Computed values

monoclinic CuAl5 (P2/m, #10)
functional: GGA-PBE
density of states within about 0.2 eV of the Fermi energy: 0.389 states/eV per atom

MnP-type IrSi (Pnma)
functional: LDA
density of states within about 0.2 eV of the Fermi energy: 0.372 states/eV per atom

orthorhombic Ir2NiSi6(100) slab (Immm, #71), 7.8 Å film
functional: LDA
surface energy σ: 1.66 J m⁻²

hexagonal dinickel phosphide(10-10) slab (P-62m, #189), 5.0 Å film
functional: LDA
remark: doubtful: it includes the strain energy of another functional's geometry
surface energy σ: 1.83 J m⁻²

cubic NaO3Br (P213, #198)
functional: GGA-PBEsol
electron effective mass m*: 2.05 mₑ

cubic sodium iodide(110) slab (Fm-3m, #225), 9.0 Å film
functional: GGA-PBEsol
average distance from each atom to its closest neighbor: 3.090 Å
film thickness t from the outermost nuclear positions: 7.009 Å
min. internuclear distance: 3.066 Å

rhombohedral BiSbSe3 (R3m, #160), freestanding sheet, 2 layers
functional: r2SCAN+D3(BJ)
remark: doubtful
electron affinity: 4.91 eV

NaMoSO (R3m), (11-20) surface, 7.6 Å film
functional: AM05
remark: doubtful: it includes the strain energy of another functional's geometry
surface energy σ: 0.16 J m⁻²

β-silicon nitride(0001) slab, 4.4 Å film
functional: PBE+D3(BJ)
computed energy band gap: 1.26 eV
experiment: bulk Si3N4 (amorphous): band gap = 5.0 eV (approximate value)

ZB gallium arsenide(110) slab, 10.2 Å film
functional: GGA-PBEsol
ionization potential (IP): 4.90 eV
experiment: ionisation energy = 5.56 eV (single crystal, (110) face, cleaved surface, photoelectric yield)

rock-salt BaS (Fm-3m), (110) surface, 11.4 Å film
functional: GGA-PBEsol
surface energy σ: 0.73 J m⁻²

orthorhombic WReO6 (Pmma, #51), arsenic substituting for oxygen (As_O) (site 1 of 5), 4.17% As
functional: r²SCAN
density of states within about 0.4 eV of the Fermi energy: 0.205 states/eV per atom

W7Ta (P-4m2)
functional: r²SCAN
density of states within about 0.4 eV of the Fermi energy: 0.436 states/eV per atom

Sc3GaN4 (Cmmm)
functional: LDA
lattice parameter a: 6.123 Å
lattice parameter b: 8.859 Å
c: 3.093 Å
density ρ: 5.159 g/cm³
average distance from each atom to its closest neighbor: 2.162 Å
average distance from Ga to its 6 nearest neighbors: 2.175 Å

orthorhombic LaScAl2O6(100) slab (Imm2, #44), 10.7 Å film
functional: r²SCAN
remark: doubtful: the cells may differ in a second way, such as a distortion that only some of them made, so their differences needn't come from the stated change
average distance from each atom to its closest neighbor: 1.950 Å
film thickness t from the outermost nuclear positions: 9.635 Å
min. internuclear distance: 1.785 Å

trigonal ordered GaTe0.5Se0.5 (P-3m1, #164)
functional: r2SCAN+D3(BJ)
electron effective mass m*: 0.29 mₑ

orthorhombic GeSi4C (Imm2, #44), neutral hydrogen interstitial (H_i), 30-atom cell
functional: LDA
density of states within about 0.4 eV of the Fermi energy: 0.130 states/eV per atom

MoW2SeS5, freestanding sheet
functional: PET-OMat-S (machine-learned potential)
remark: doubtful: the cell and its end members may not have kept one structure
alloy formation energy referenced to the corresponding Mo3SeS5 and W3SeS5 sheets: 0.256 meV/atom

β-gallium(III) oxide(100) slab, 18.2 Å film
functional: revPBE+D3(BJ)
computed smallest direct gap: 2.070 eV
experiment: bulk Ga2O3 (β, C2/m): smallest direct gap = 4.9 eV (ARPES)

Au3Cu (Pm-3m), (111) surface, 9.2 Å film
functional: PBE+D3
remark: doubtful: the k-mesh, or the interpolation on it, may be too coarse
E_vac − EF: 4.99 eV

NiSi2 (Fm-3m), (111) surface, 9.4 Å film
functional: LDA (VWN)
computed energy band gap: 0.00 eV

rhombohedral ordered CaHf0.5Zr0.5S3 (R3, #146), neutral native zirconium interstitial (Zr_i), 30-atom cell
functional: GGA-PBE
greatest distance moved by any host atom: 0.435 Å

Ga12SbTe8Se3 (Cm), close pair
functional: PET-OMat-S (machine-learned potential)
remark: doubtful: it includes the strain energy of another functional's geometry
E(pair) − E(isolated defects): -0.115 eV

MgSiO3 (C2/m), Cl substituting for O (site 2 of 3), 1 in 18
functional: WC
remark: doubtful: it includes the strain energy of another functional's geometry
energy of substitution: 5.82 eV

HfZrVSe6, freestanding sheet
functional: MS2
computed energy band gap: 0.00 eV

SnPtTe4 (P2/m), neutral Te-on-Pt antisite, 24-atom cell, from the pure elements
functional: GGA-PBE
remark: doubtful: it includes the strain energy of another functional's geometry
energy of formation: 1.92 eV

columbite-type tin dioxide
functional: r²SCAN
computed max. energy gap near EF: 2.070 eV
computed HOMO-LUMO energy gap ΔEHL: 2.070 eV
experiment: SnO2 (Pbcn): band gap = 3.74 eV (film, optical transmission)

Cu3Au-type PdAu3(111) slab, 9.5 Å film
functional: vdW-DF2
E_vac − EF: 5.42 eV

GaAlAsSb (R3m), neutral As interstitial, 28-atom cell, from the pure elements
functional: SevenNet-0+D3(BJ) (machine-learned potential)
energy of formation: 1.79 eV

NiFe (C2/m), (100) surface, 12.4 Å film
functional: GGA-PBE
density of states within about 0.2 eV of the Fermi energy: 1.016 states/eV per atom
degree of spin polarisation around EF: -66.71 %
largest local spin magnetic moment μ_spin: 2.829 Bohr magnetons

orthorhombic MoReS2Te2(110) slab (Imm2, #44), 5.0 Å film
functional: GGA-PBE
remark: doubtful: it includes the strain energy of another functional's geometry
surface energy σ: 0.46 J m⁻²

orthorhombic TaNbCN (Pmm2, #25), boron substituting for carbon (B_C) (next to 2 Nb and 4 Ta), 1 in 8
functional: GGA-PBE
density of states within about 0.4 eV of the Fermi energy: 0.567 states/eV per atom